First-principles data

Formula; Space group; Case; Theory; Remark; Volume per atom [Å^3/atom]; experimental value
ZnO; P42/mmc; -; DFT (PBE); -; 12.4; ZnO (P63mc): volume 11.90 Å³/atom (293 K, diffraction)
MnPtGa; P63/mmc; ε_biax = -2.4% in the (0001) plane; SevenNet-0 (machine-learned potential); -; 14.8; unstrained MnPtGa (P63/mmc): volume 15.08 Å³/atom (diffraction)
SrTiO3; P4mm; -; SevenNet-l3i5 (machine-learned potential); -; 12.4; SrTiO3 (Pm-3m): volume 11.91 Å³/atom (diffraction)
Pb2FeNbO6; P4/mmm; -; DFT (PBEsol); -; 12.4; -
hcp Co; -; -; MS2; -; 10.4; volume 11.08 Å³/atom (diffraction)
ZrHfO4; P21212; -; SevenNet-l3i5 (machine-learned potential); -; 12.7; -
W4Mo; R-3m; -; EAM (force field); -; 15.9; -
PdNiSi; P3m1; -; SevenNet-l3i5 (machine-learned potential); -; 13.2; -
paraelectric LiNbO3; -; -; PBE+rVV10L; -; 11.0; volume 10.29 Å³/atom (diffraction)
KO3Br; R3m; -; MACE-MPA-0 (machine-learned potential); -; 19.4; volume 16.95 Å³/atom (diffraction)
Ba2TiSnO6; Pmm2; +1.5% uniaxial strain along [001]; PET-OMat-S (machine-learned potential); -; 14.2; -
MoNi; P4/mmm; -; r2SCAN+rVV10; -; 12.9; -
ScIn3N4; P3m1; +1.6% biaxial strain in the (0001) plane; DFT (PBEsol); -; 15.3; -
Au2PbPSb; Amm2; -; PET-OMAD-S (machine-learned potential); -; 25.1; -
CaMn3Si7; R-3c; -; DFT (PBE); -; 14.7; -
BiP; R3m; -; MACE-MPA-0 (machine-learned potential); -; 26.4; -
Mn3CoNi4; Cmmm; -1.6% biaxial strain in the (001) plane; MEAM (force field); doubtful: it relaxed to a cell whose proportions differ from the given one's by over 8%; 11.3; -
YInGa2N4; P2/m; -; PET-MAD-S 1.6 (machine-learned potential); -; 11.4; -
InGaAl2N4; P-42m; ε_biax = +1.5% in the (100) plane; MACE-MPA-0 (machine-learned potential); -; 12.2; -
RbMg4ScAs4; P2/m; ε_biax = +2% in the (001) plane; DFT (PBEsol); -; 23.9; -
Ba2SnGeF12; C2/m; -; PET-MAD-S 1.6 (machine-learned potential); -; 14.5; -
ZrSnS4; P-3m1; -; DFT (LDA); -; 21.2; -
Nb3AsP2; C2; +1.6% biaxial strain in the (001) plane; DFT (r2SCAN); -; 16.9; -
L12 NiPt3; -; -; DFT (PBEsol); not the ground state; 14.0; -